Calculated properties

According to PBE+U, LiFe5F12 in Cmmm, no. 65 has a cell volume per atom of 12.2 Å3/atom.

In the lab, unstrained ZnS (4H, P63mc) shows a band gap of 3.85 eV. According to r2SCAN meta-GGA, 4H-ZnS ((0001) in-plane biaxial strain of +3%) has a calculated energy gap of 2.45 eV.

Measurements on GeSe (Pnma) find a bulk modulus of 37.9 GPa. At the rev-vdW-DF2 level, α-GeSe shows a B0 of 29 GPa.

According to PBE+D3(BJ), W3NbS4Te4 in P3m1, no. 156 ((0001) in-plane biaxial strain of +1.2%) (remark: doubtful) has a density of states within about 0.4 eV of the Fermi energy of 0.250 states/eV per atom.

At the revPBE level, MnFe6Co in I4/mmm shows a calculated energy gap of 0.00 eV.

At the DFT (PBEsol) level, a 2D sheet of WTe2 (strained -0.8% along both in-plane axes) shows a strain energy per atom of 1.752 meV/atom and a mean normal membrane stress (tension positive) of -0.955 N/m.

According to WC, TaHf7Si8 in Pmmm, no. 47 has a density of states within about 0.4 eV of the Fermi energy of 0.507 states/eV per atom.

At the DFT (PBE) level, W2SO9 in P4/mmm shows a calculated energy gap of 0.00 eV.

According to HSE06@PBE, BaSrOS in P4/mmm, no. 123 has a calculated Eg^dir of 3.343 eV.

When FeS (P4/nmm) is measured, the volume is 17.03 Å³/atom (298 K, diffraction). According to rev-vdW-DF2, FeS in P4/nmm has a cell volume per atom of 15.9 Å3/atom.

When SrTiO3 (Pm-3m) at ambient pressure is measured, the electronic permittivity is 6.1 (from refractive index squared) and the refractive index is 2.409 (single crystal, at 589 nm, Verneuil boule). When SrTiO3 (phase not stated) at ambient pressure is measured, the size of the birefringence is 0.0024 (single crystal, fully 18O-substituted, approximate low-temperature maximum, under 1.40 kV/cm along [110], rotating analyzer). At the DFT (PBE) level, cubic perovskite SrTiO3 (at a pressure of 16 GPa) shows a min. optical phonon freq. at Γ (imag. as negative) of 123.7 1/cm, a direction-averaged optical dielectric constant of 6.192, a mean long-wavelength refractive index of 2.488 and an extraordinary minus ordinary refractive index of 0.000.

At the DFT (PBEsol) level, Ba2Mn3As2O2 in I-4m2, no. 119 (-3% [110] uniaxial strain) shows a density of states within about 0.2 eV of the Fermi energy of 0.434 states/eV per atom, a maximum local spin moment of 3.075 μB, a strain energy per atom of 4.450 meV/atom and a longitudinal stress in uniaxial tension (+) or compression (−) of -2.011 GPa.

At the DFT (PBEsol) level, K2TaNbO6 in Pm, no. 6 (+1.5% [001] uniaxial strain) shows a longest O–neighbour distance in the first coordination sphere of 2.161 Å and a strain averaged over the two transverse directions of -0.388 %.

According to DFT (PBE), BaSrNb2O6 in P4/mmm, no. 123 has a density of states within about 0.2 eV of the Fermi energy of 0.256 states/eV per atom, a polycrystalline shear modulus in the Voigt-Reuss-Hill approximation of 82.68 GPa, an isotropic Young's modulus in the Voigt–Reuss–Hill (VRH) scheme of 213.8 GPa, a Poisson's ratio (Hill) of 0.293, a polycrystalline longitudinal sound velocity of 6.773 km/s and a vt (polycrystal) of 3.668 km/s.

When unstrained LiH (Fm-3m) is measured, the volume is 8.16 Å³/atom (diffraction). According to rev-vdW-DF2, LiH in Fm-3m, no. 225 ((001) in-plane biaxial strain of +2%) has a cell volume per atom of 8.3 Å3/atom.

According to SCAN, RbLiSe in F-43m, no. 216 (remark: doubtful) has a hole effective mass (harmonic mean over directions) of 2.622 m_e.